Calculations on a (111)-oriented cubic LiSc₃Pt₄ surface (Im3̄m) with r2SCAN+rVV10 yield a surface energy σ of 1.68 J/m2.
With DFT-r2SCAN, we obtain for the (11-20) surface of ScMn6Ga2Ge4 (P-6m2) an E_vac − E_F of 3.85 eV.
Calculations on Ni on Ga's site in hexagonal Ga2S3 (P61) with r2SCAN, against HSE06's band edges yield a donor ionisation energy (E_C − E_D) of 2.85 eV, an E_A − E_V of 0.87 eV and a distance of the deepest charge transition level from the closer band edge of 0.87 eV.
With DFT-r2SCAN, we obtain for hexagonal Li₂Ba₅W₃O₁₅ (P6₃mc) a mean atomic volume of 13.7 Å³ per atom. Measurements on it find a volume of 13.64 Å³/atom (diffraction).
Calculations on cubic Ir₇Pt (Fm3̄m) with DFT-r2SCAN yield a magnetization M of 0.00 μB per atom.
With r2SCAN+D4, we obtain for rhombohedral antimony triselenide a theoretical density of 5.83 g/cc. Experiment gives Sb2Se3 (Pnma) a density of 5.81 g/cm³ (300 K).
With DFT-r2SCAN, we obtain for monoclinic Ta₂CoSi₂ (C2/m) a mean atomic volume of 13.9 Å³ per atom.
Calculations on Zr10Si3Sb3 (P-62m) with DFT-r2SCAN yield a magnetization M of 0.00 μB per atom.